Computed values

When talc (Mg₃Si₄O₁₀(OH)₂) [P1̄, No. 2] is calculated with a hybrid's calculation of manganese's light (HSE06 ΔSCF on r2SCAN+U's structure, scaled to measurement), the emission energy Eem of Mn²⁺ is 1.55 eV.
We ran G0W0@r2SCAN on Rb₂BaHfO₄ [P2/c, No. 13] and found that its one-shot GW band gap is 5.14 eV.
We ran r2SCAN+rVV10 on the (101̄2) bismuth diselenide surface [P3̄m1, No. 164] and found that its vacuum work function is 5.03 eV.
When MnN [P-4m2] is calculated with r²SCAN, the theoretical density is 6.01 g/cm3, the E_coh per atom is 4.05 eV/atom and the electronic DOS g(EF) is 0.647 per eV per atom.
When BaCa₂H₅F [P321, No. 150] is calculated with r²SCAN, the theoretical density is 3.07 g/cm3 and the E_coh per atom is 3.28 eV/atom.
When Sr₇Cu₁₆CdO₂₄ [P2/m, No. 10] is calculated with r2SCAN+U, the magnetic moment is 0.00 Bohr magnetons per atom.
We ran r2SCAN+rVV10 on CsTmCdTe₃ [Cmcm, No. 63] (remark: 4f moments left out) and found that its magnetic moment is 0.00 Bohr magnetons per atom.
When α-trisilicon tetranitride [P31c, No. 159] is calculated with HSE, the calculated energy gap is 6.14 eV. As measured, Si3N4 (P31c) has an optical gap of 5.6 eV (powder, diffuse reflectance edge).
We ran r²SCAN on the (021̄) Mg₂Hf₅O₁₂ surface [P1, No. 1] and found that its E_surf is 1.18 J/m².
When Ge6Si6PS26 [P1] is calculated with r2SCANh, the magnetic moment is 0.00 Bohr magnetons per atom.
When BaMo3O10 [P21/c] is calculated with r²SCAN, the self-trapped hole level depth is 2.01 eV, the EST (hole) is 0.75 eV and the energy level above the VBM of a hole self-trapped on O is 2.01 eV.
When ordered In₀.₅Al₀.₅Bi [I4̄2d, No. 122] is calculated with r2SCAN+rVV10, the mean atomic volume is 34.7 A^3/atom.
We ran r2SCAN+rVV10 on LiMg2(OH)2F3 [P3m1] and found that its mean atomic volume is 9.9 A^3/atom.
When BaAuSb [F4̄3m, No. 216] is calculated with r2SCANh, the enthalpy of formation is -0.83 eV/atom.
We ran r²SCAN on beta-cadmium monouranate and found that its area-weighted mean surface energy from the Wulff construction is 0.68 J/m², its area fraction of the dominant facet family in the Wulff shape is 46 %, its flatness of the Wulff polyhedron is 2.01, its degree of elongation of the equilibrium particle shape is 1.01, its sphericity (Wulff construction) is 0.84 and its formation energy of a 5-nanometer particle is -2.571 eV/atom.
When thorium molybdate [P4/mcc, No. 124] is calculated with HSE, the calculated smallest valence-to-conduction band separation at the same k-point is 5.09 eV and the calculated Eg^SOC is 4.97 eV.